Computed values

Sn2SeS in P21/m by r2SCAN => density-of-states mass of the electrons 0.46 mₑ, electron mass in the lightest direction 0.18 mₑ, electron mass in the heaviest direction 0.57 mₑ, electrons' distance to the next band at their edge 0.85 eV, density-of-states mass of the holes 0.53 mₑ, hole mass in the lightest direction 0.15 mₑ
LiPt3Zn2H in P4/mmm by r2SCAN => density 13.99 g/cm³, energy above competing phases 21 meV/atom, cohesive energy 3.98 eV/atom, states at Fermi level 0.18 per eV per atom
orthorhombic ordered Na$_{0.5}$Li$_{2.5}$N in Imm2, temperature: 300 by Boltzmann equation in PET-MAD, on a structure that the potential relaxed and DFT didn't => share of the lattice thermal conductivity that is tunnelling between modes at 300 K by the Boltzmann equation in a learned potential 14 %, share of the heat-carrying phonons' scattering that is by four-phonon collisions at 300 K by the Boltzmann equation in a learned potential 13 %, free path beyond which half of the heat is carried at 300 K by the Boltzmann equation in a learned potential 4.6 nm
α-Cs2MoO4 in Pnma, window: 120 400 by r2SCAN => strongest Raman line between 120 and 400 cm⁻¹ 309 cm⁻¹, scattering efficiency of the strongest Raman line between 120 and 400 cm⁻¹ 38.1 10⁻⁹ per cm and steradian, scattering efficiency of all the Raman lines between 120 and 400 cm⁻¹, longitudinal ones aside 126.6 10⁻⁹ per cm and steradian, share of the strongest Raman line between 120 and 400 cm⁻¹ in the spectrum's area 13 %, highest vibration at Γ, without the longitudinal shift 906 cm⁻¹
tetragonal ordered In$_{0.625}$Ga$_{0.375}$ in I4/mcm by r2SCAN => density 6.88 g/cm³, cohesive energy 2.49 eV/atom, states at Fermi level 0.40 per eV per atom
rhombohedral Se$_{3}$Si$_{4}$ in R-3 by r2SCAN+rVV10 => net moment 0.00 μB/atom
monoclinic Ga$_{3}$Si$_{6}$Tc$_{5}$Zn in Cc by HSE06 => calculated band gap 1.37 eV
Ag3VO4 in R3c by r2SCAN => energy of formation -1.23 eV/atom
cubic Br$_{6}$Cs$_{2}$Ge in Fm-3m by r2SCAN+rVV10 => volume 33.3 Å³/atom
NaBa3N in P63/mmc by r2SCAN+rVV10 => energy of formation -0.41 eV/atom
monoclinic AlGa$_{3}$Mg$_{2}$Ni$_{2}$ in Cm by r2SCAN => density 5.46 g/cm³, energy above competing phases 32 meV/atom, cohesive energy 3.45 eV/atom, states at Fermi level 0.32 per eV per atom
trigonal lithium hexafluorohafnate in P-31m by r2SCAN => electronic permittivity 2.23, lowest optical vibration at Γ 157 cm⁻¹, highest vibration at Γ, with the longitudinal shift 607 cm⁻¹
monoclinic Cl$_{2}$NbS$_{2}$ in C2/m, temperature: 300, bands: hse06, carriers: electrons, doping: 19 by r2SCAN's bands fitted to HSE06's (with spin-orbit coupling) => band gap of the bands used, in HSE06 with spin-orbit coupling 2.31 eV
CsCl-type BePd by PBE => volume 11.3 Å³/atom; vs experiment: volume 11.13 Å³/atom (diffraction)
monoclinic BrCuSe$_{2}$ in P2$_{1}$/c by a calculation of effective masses (r2SCAN on HSE06+D3's structure, without spin-orbit coupling) => hole mass in the lightest direction 0.82 mₑ, hole mass in the heaviest direction 5.25 mₑ, holes' distance to the next band at their edge 0.12 eV, electrons' least distance to the next band, among the states near their edge 0.00 eV, holes' least distance to the next band, among the states near their edge 0.00 eV
hexagonal Cs$_{6}$PtTe$_{2}$ in P-62m by HSE06 => calculated least direct gap 2.38 eV
monoclinic KNO$_{2}$W in C2/c by r2SCAN+rVV10 => energy of formation -1.78 eV/atom
Mg4AuHg in Pmc21 by r2SCAN, for the best-conducting or the mean polarisation => energy of the lowest plasmon for the best-conducting or the mean polarisation 10.57 eV
epsilon-titanium monoxide by phonons alone in PBEsol, at 300 K => mean free path of electrons at 300 K 21.5 nm
Ni2Po2Cl in I4/mmm by r2SCAN => energy of formation -0.19 eV/atom
CaPoO3 in R3c by HSE06 => calculated band gap 2.76 eV
tetragonal BaHg$_{2}$Sn$_{2}$ in I4/mmm by PBEsol => density 8.88 g/cm³, states at Fermi level 0.23 per eV per atom
Cs2NbO2N in Pnma by G0W0 from r2SCAN => calculated excess of the least direct gap over the band gap by G0W0, before the exciton 0.00 eV
monoclinic Ga$_{3}$H$_{3}$Sb$_{2}$ in P2$_{1}$ by r2SCAN+D4 => net moment 0.00 μB/atom
fluorite-type LuH2 in Fm-3m by r2SCAN+rVV10 => energy of formation -0.79 eV/atom; vs experiment: formation enthalpy -49.5 kcal/mol (from dissociation pressures)
monoclinic BaS$_{3}$Te in P2$_{1}$/m by r2SCAN => density 4.04 g/cm³, energy above competing phases 10 meV/atom, cohesive energy 3.69 eV/atom
CaMg2Sb2 in P-3m1, carriers: electrons by PBEsol, with the gap widened to HSE06's => electronic permittivity with the gap widened to HSE06's 9.7, static permittivity with the gap widened to HSE06's 16.5
orthorhombic AsI$_{2}$Sc$_{3}$Se$_{2}$ in Immm by r2SCAN => electronic permittivity by r2SCAN 8.97
trigonal Ba$_{3}$In$_{2}$O$_{9}$U in P-3m1 by HSE06 => calculated least direct gap 3.26 eV
hexagonal B$_{6}$Ba$_{2}$Pt$_{9}$ in P6/mmm by r2SCAN => energy of formation -0.49 eV/atom
Mg2ScTaO6 in R3 by r2SCAN+rVV10 => net moment 0.00 μB/atom
tetragonal Co$_{2}$LiNb in I4/mmm by r2SCAN => largest atomic moment 1.33 μB, magnetisation 0.00 T, size of the spin polarisation at Fermi level 0.0 %, lead of parallel spins over the best other order -115.4 meV per magnetic atom